TaPd6Zn (space group P4/mmm) | DFT (r2SCAN) | a-axis lattice constant: 3.923 Å | c: 7.734 Å | mass density: 12.34 g/cm3 | average nearest-neighbor distance ⟨d_NN⟩: 2.746 Å
stannite Cu2CdSnS4 (space group I-42m), +2.4% [001] uniaxial strain | DFT (r2SCAN) | a-axis lattice constant: 5.531 Å | c: 11.14 Å | mass density: 4.739 g/cm3 | average nearest-neighbor distance ⟨d_NN⟩: 2.360 Å | minimum first-shell distance around Cu: 2.315 Å | longest Cu bond length in the first coordination shell: 2.315 Å [expt.: unstrained Cu2CdSnS4 (I-42m): a = 5.586 Å (298 K); unstrained Cu2CdSnS4 (tetragonal, I-42m): density 4.75 g/cm³]
Y3Sc2InN6 (space group C2/m), +3.6% uniaxial strain along [010] | DFT (r2SCAN) | a-axis lattice constant: 10.49 Å | b: 4.933 Å | c: 6.632 Å | mass density: 5.665 g/cm3 | average nearest-neighbor distance ⟨d_NN⟩: 2.285 Å | minimum first-shell distance around Sc: 2.219 Å
SrCuSeF (space group P4/nmm) | hybrid DFT (HSE06) | a-axis lattice constant: 4.070 Å | c: 8.896 Å | mass density: 5.616 g/cm3 | average nearest-neighbor distance ⟨d_NN⟩: 2.506 Å | minimum first-shell distance around F: 2.481 Å | longest F bond length in the first coordination shell: 2.481 Å [expt.: a = 4.063, c = 8.842 Å (diffraction)]
β-MnB, (100) in-plane biaxial strain of -1% | DFT (r2SCAN) | a-axis lattice constant: 5.527 Å | b: 2.927 Å | c: 4.066 Å | mass density: 6.638 g/cm3 | average nearest-neighbor distance ⟨d_NN⟩: 1.967 Å | minimum first-shell distance around Mn: 2.148 Å [expt.: MnB (Pnma): a = 5.539, b = 2.962, c = 4.127 Å (single crystal, 295 K, single-crystal X-ray diffraction, on the paper's own axes); unstrained MnB (Pnma): density 6.37 g/cm³ (X-ray density)]
HgP2 (space group Pna2_1) | DFT (r2SCAN) | a-axis lattice constant: 9.870 Å | b: 5.444 Å | c: 5.152 Å | mass density: 6.299 g/cm3 | average nearest-neighbor distance ⟨d_NN⟩: 2.287 Å
FeCoPd2P2 (space group P-4m2) | DFT (r2SCAN) | a-axis lattice constant: 3.608 Å | c: 5.766 Å | mass density: 8.618 g/cm3 | average nearest-neighbor distance ⟨d_NN⟩: 2.225 Å | mean Co–neighbor distance (4 nearest neighbors): 2.185 Å
CsRbTeF6 (space group P3), +1% biaxial strain in the (0001) plane | DFT (r2SCAN) | a-axis lattice constant: 6.723 Å | c: 4.361 Å | mass density: 4.474 g/cm3 | average nearest-neighbor distance ⟨d_NN⟩: 2.248 Å | minimum first-shell distance around Te: 1.972 Å | longest Te bond length in the first coordination shell: 2.165 Å
fergusonite LuTaO4 (space group C2/c), -1% [001] uniaxial strain | DFT (r2SCAN) | a-axis lattice constant: 6.897 Å | b: 10.87 Å | c: 4.975 Å | mass density: 9.858 g/cm3 | average nearest-neighbor distance ⟨d_NN⟩: 1.951 Å | minimum first-shell distance around Ta: 1.861 Å [expt.: unstrained LuTaO4 (phase not stated): density 9.75 g/cm³]
RuCoAl2 (space group Cmmm) | DFT (r2SCAN) | a-axis lattice constant: 5.793 Å | b: 11.62 Å | c: 2.938 Å | mass density: 7.189 g/cm3 | average nearest-neighbor distance ⟨d_NN⟩: 2.497 Å
RaMgPH (space group P3m1), (0001) in-plane biaxial strain of +1% | DFT (r2SCAN) | a-axis lattice constant: 4.512 Å | c: 5.254 Å | mass density: 5.061 g/cm3 | average nearest-neighbor distance ⟨d_NN⟩: 2.278 Å | minimum first-shell distance around Mg: 1.906 Å | longest Mg bond length in the first coordination shell: 1.906 Å
Hf4C3N (space group Cmmm) | DFT (r2SCAN) | a-axis lattice constant: 6.526 Å | b: 9.227 Å | c: 3.262 Å | mass density: 12.92 g/cm3 | average nearest-neighbor distance ⟨d_NN⟩: 2.302 Å
BaCaTe2 (space group P4/mmm) | DFT (r2SCAN) | a-axis lattice constant: 4.792 Å | c: 6.770 Å | mass density: 4.622 g/cm3 | average nearest-neighbor distance ⟨d_NN⟩: 3.385 Å | mean Ca–neighbor distance (6 nearest neighbors): 3.387 Å
V4CrFe (space group P4/mmm), +2% biaxial strain in the (001) plane | DFT (r2SCAN) | a-axis lattice constant: 2.946 Å | c: 8.681 Å | mass density: 6.870 g/cm3 | average nearest-neighbor distance ⟨d_NN⟩: 2.516 Å | minimum first-shell distance around Fe: 2.513 Å | longest Fe bond length in the first coordination shell: 2.513 Å
chalcopyrite LiInTe2, (110) in-plane biaxial strain of +2.4% | DFT (r2SCAN) | a-axis lattice constant: 6.512 Å | c: 12.98 Å | mass density: 4.553 g/cm3 | average nearest-neighbor distance ⟨d_NN⟩: 2.797 Å | minimum first-shell distance around In: 2.819 Å | longest In bond length in the first coordination shell: 2.831 Å [expt.: unstrained LiInTe2 (tetragonal, I-42d): a = 6.419, c = 12.486 Å, density 4.87 g/cm³]
GaAl4SbAs4 (space group Imm2), at 6 GPa | DFT (r2SCAN) | a-axis lattice constant: 3.988 Å | b: 19.93 Å | c: 5.622 Å | mass density: 4.454 g/cm3 | average nearest-neighbor distance ⟨d_NN⟩: 2.418 Å
Y2Cu2Ga (space group Cmmm) | DFT (r2SCAN) | a-axis lattice constant: 4.129 Å | b: 13.47 Å | c: 3.570 Å | mass density: 6.266 g/cm3 | average nearest-neighbor distance ⟨d_NN⟩: 2.690 Å
CaMg3O4 (space group Cmmm) | DFT (r2SCAN) | a-axis lattice constant: 6.193 Å | b: 8.743 Å | c: 3.086 Å | mass density: 3.518 g/cm3 | average nearest-neighbor distance ⟨d_NN⟩: 2.145 Å
KNO3 (space group R3m) | DFT (r2SCAN) | a-axis lattice constant: 5.455 Å | mass density: 2.248 g/cm3 | average nearest-neighbor distance ⟨d_NN⟩: 1.565 Å [expt.: a = 5.433, c = 8.825 Å (single crystal, 123 K, single-crystal X-ray diffraction); KNO3 (α, orthorhombic, G0_2, Pnma): density 2.109 g/cm³]
HfSn2Se6 (space group R-3), +3.6% [11-20] uniaxial strain | r2SCAN+D3(BJ) | a-axis lattice constant: 6.628 Å | c: 18.61 Å | mass density: 6.130 g/cm3 | average nearest-neighbor distance ⟨d_NN⟩: 2.697 Å | minimum first-shell distance around Hf: 2.693 Å | longest Hf bond length in the first coordination shell: 2.743 Å
Y2Ni2Sn (space group Immm) | DFT (PBEsol) | a-axis lattice constant: 4.218 Å | b: 5.562 Å | c: 8.219 Å | mass density: 7.129 g/cm3 | average nearest-neighbor distance ⟨d_NN⟩: 2.642 Å
CaRu2P2 (space group Fmmm) | DFT (r2SCAN) | a-axis lattice constant: 5.720 Å | b: 5.721 Å | c: 9.867 Å | mass density: 6.256 g/cm3 | average nearest-neighbor distance ⟨d_NN⟩: 2.487 Å | mean Ca–neighbor distance (16 nearest neighbors): 3.172 Å
WPt2 (space group Immm) | DFT (r2SCAN) | a-axis lattice constant: 2.771 Å | b: 3.958 Å | c: 8.298 Å | mass density: 20.95 g/cm3 | average nearest-neighbor distance ⟨d_NN⟩: 2.729 Å | minimum first-shell distance around Pt: 2.708 Å
HfTi4Mn (space group C2/m), -1.2% biaxial strain in the (001) plane | DFT (r2SCAN) | a-axis lattice constant: 9.478 Å | b: 4.421 Å | c: 5.529 Å | mass density: 7.188 g/cm3 | average nearest-neighbor distance ⟨d_NN⟩: 2.535 Å | minimum first-shell distance around Hf: 2.765 Å